Computed values

HgZn7Se8 in Pm, Sb substituting for Se (site 3 of 8), 1 in 16
functional: DFT (r2SCAN)
remark: doubtful
calculated max. energy gap near EF: 0.481 eV

ordered Ge0.5Si2.5N4 in I-4, #82
functional: HSE06+SOC
calculated max. energy gap near EF: 5.254 eV
calculated energy separation between the highest filled and lowest empty states: 5.254 eV

Ga2S2Te in I41md, Cu substituting for Ga, 1 in 16
functional: DFT (PBEsol)
remark: doubtful: the moment doesn't fit the electron count, so bands are partly filled on this k-mesh
calculated max. energy gap near EF: 1.683 eV
calculated energy separation between the highest filled and lowest empty states: 0.000 eV

Cs2RuCl6 in Fm-3m
functional: M06-SX
remark: doubtful
calculated max. energy gap near EF: 2.103 eV

enargite (Cu3AsS4)
functional: DFT (LDA)
calculated max. energy gap near EF: 0.878 eV
calculated energy separation between the highest filled and lowest empty states: 0.048 eV
experiment: band gap = 1.28 eV (powder, diffuse reflectance absorption edge)

MgGaAlO4 in Cm, Pb substituting for Al (6-fold site), 1 in 8
functional: DD-PBE0
calculated max. energy gap near EF: 2.392 eV
calculated energy separation between the highest filled and lowest empty states: 2.151 eV
total magnetization of the cell: 1 μB
largest atomic spin magnetic moment: 0.309 μB

Sr4Ti3O10 in I4/mmm, Y substituting for Sr (9-fold site), 12.5% Y
functional: BLYP
remark: doubtful
calculated max. energy gap near EF: 2.067 eV
experiment: Sr4Ti3O10 (I4/mmm): band gap = 3.39 eV (film, 49.3 nm, in the basal plane, ellipsometry and reflectivity)

diindium pentatelluride in C2/m, #12, neutral V_In, 35-atom simulation cell
functional: mBEEF
calculated max. energy gap near EF: 1.035 eV
calculated energy separation between the highest filled and lowest empty states: 0.000 eV

BeSiSb2 in I-42d
functional: DFT (PBEsol)
calculated max. energy gap near EF: 0.322 eV
calculated energy separation between the highest filled and lowest empty states: 0.322 eV

Ga6Al2P7Sb in P1, #1, neutral V_P (site 5 of 7), 32-atom simulation cell
functional: hybrid DFT (HSE06)
calculated max. energy gap near EF: 0.298 eV
calculated energy separation between the highest filled and lowest empty states: 0.298 eV
total magnetization of the cell: 1 μB
largest atomic spin magnetic moment: 0.155 μB

Cd3Ga2HfO8 in P1, Ag substituting for Cd (site 3 of 3), 1 in 6
functional: hybrid DFT (HSE06)
remark: doubtful
calculated max. energy gap near EF: 1.382 eV

Cd4Hg2S3Se3 in Pmm2, #25, I_Se (site 1 of 3), site fraction 1/6
functional: hybrid DFT (HSE06)
calculated max. energy gap near EF: 0.798 eV
calculated energy separation between the highest filled and lowest empty states: 0.000 eV

Te2As2Se, sheet
functional: hybrid DFT (HSE06)
calculated max. energy gap near EF: 1.178 eV
calculated energy separation between the highest filled and lowest empty states: 1.178 eV

Ag2CdSiS4 in Pmn21
functional: B3PW91
calculated max. energy gap near EF: 2.534 eV
calculated energy separation between the highest filled and lowest empty states: 2.534 eV
experiment: band gap = 2.56 eV (powder, diffuse reflectance)

In6Ga2PtO8 in Fm-3m, #225, Tl_In, site fraction 1/12
functional: hybrid DFT (HSE06)
calculated max. energy gap near EF: 1.420 eV
calculated energy separation between the highest filled and lowest empty states: 1.420 eV

bismuth oxytelluride in I4/mmm, #139, Mg_Bi, 25% Mg substitution
functional: hybrid DFT (HSE06)
calculated max. energy gap near EF: 0.409 eV
calculated energy separation between the highest filled and lowest empty states: 0.000 eV